hexagonal BaAl2Fe2O7 (space group P63/m, #176), at 4.5 GPa; DFT-r2SCAN; m_e* 3.68 m0
FeSn4 (space group P4/mcc); DFT-PBEsol; Hill-averaged shear modulus G_H 31.02 GPa; Young's modulus (Voigt–Reuss–Hill average) 80.79 GPa; elastic constant C11 109.7 GPa; elastic constant C12 37.15 GPa; elastic constant C13 51.83 GPa; elastic constant C33 113.8 GPa
trigonal YbGa2P2 (space group P-3m1, #164); DFT-PBEsol (remark: without LO-TO splitting); highest-frequency Γ mode without LO–TO splitting 317 cm⁻¹
cubic Mn3Ge (space group Pm-3m, #221), spins parallel; DFT-r2SCAN (remark: doubtful); average volume per atom 14 Å³/atom
trigonal PbBiPO6 (space group P312, #149); DFT-HSE06; E_form -1.3 eV per atom
monoclinic S (space group P21/c, #14), -3.6% uniaxial strain along [001]; DFT (LDA); computed E_g^dir 2.424 eV
tetragonal Ca3Cu2O4Cl2 (space group I4/mmm, #139), -1% biaxial strain in the (100) plane; DFT (LDA); density of states N(E) averaged over approximately E_F ± 0.4 eV 0.147 states/eV per atom
rhombohedral H4MnSb3NS6 (space group R3, #146); DFT-PBEsol; average volume per atom 18 Å³/atom
tetragonal Ti4Mn (space group I4/m, #87); WC; density of states N(E) averaged over approximately E_F ± 0.2 eV 1.223 states/eV per atom
PtZn8 (space group I4/mmm); PET-OMAD-S (machine-learned potential) (remark: without LO-TO splitting); highest-frequency Γ mode without LO–TO splitting 190 cm⁻¹
SrCu2GeS4 (space group I-42m); DFT-PBEsol; strong optical absorption onset E_onset at 10 μm⁻¹ 1.854 eV; optical reflectivity at a wavelength of 589 nm 32.31 %; refractive index at 589 nm 3.412; extinction coefficient at 589 nm 0.835; refractive index at 193 nm 2.288; extinction coefficient at 193 nm 1.861
tetragonal SrCuSF (space group P4/nmm, #129); M08-SO; computed E_g^dir 5.364 eV; median of the optical transition energies 10.57 eV [lab value: band gap 3.1 eV]